Simulation summary

With PBE+D3(BJ), we obtain for a neutral Bi-on-Se antisite (Bi$_{\mathrm{Se}}$) (6-fold site) in laitakarite (Bi$_4$Se$_3$) (No. 166) (28-atom simulation cell, Se-rich chemical potentials) (remark: doubtful) a formation energy of 2.0 eV. Calculations on PtPdGeSi (No. 31) with MACE-MPA-0 (machine-learned potential) (remark: without LO-TO splitting) yield a top zone-centre optical mode of 340 cm⁻¹. With vdW-DF, we obtain for the (010) surface of HfTiNbN3 (Imm2) (8.7 Å film) a DOS within ~0.2 eV of E$_F$ of 0.431 states/eV per atom. Calculations on the (001) surface of AgAl3 (P2/c) (12.1 Å film) with DFT (PBE) yield a work function of 4.1 eV. With DFT (PBE), we obtain for Mg at the Ga position (Mg$_{\mathrm{Ga}}$) (site 4 of 5) in Ga$_5$N$_2$P$_2$As (No. 160) (Mg doping level: 6.67%) a DOS within ~0.4 eV of E$_F$ of 0.105 states/eV per atom. With DFT (PBEsol), we obtain for N-phase NaNbO$_3$ a theoretical band gap E$_g$ of 2.8 eV. In the lab, NaNbO3 (Pbcm) shows a band gap of 3.78 eV (295 K, spectroscopic ellipsometry). Calculations on Pb$_6$S$_5$Se (No. 12) with DFT (r2SCAN) (remark: doubtful: it includes the strain energy of another functional's geometry) yield a formation energy per atom of -0.7 eV/atom. With DFT (r2SCAN), we obtain for the (100) ordered Hf$_{0.25}$Zr$_{0.25}$Ti$_{0.5}$O$_2$ surface (No. 119) (3.4 Å thin film) an EA of 3.7 eV.